First-principles data

formula; symmetry; functional; average volume per atom [Å³ per atom]; measured
Cu2SnS3; Cmc21; r²SCAN; 20; Cu2SnS3 (Cc): volume 20.06 Å³/atom (293 K, diffraction)
UVF6; Fm-3m, #225; r2SCAN+U; 19; -
IrPt2; P-3m1, #164; r²SCAN; 15; -
Cu3GaV4O14; P1, #1; r2SCAN+U; 13; -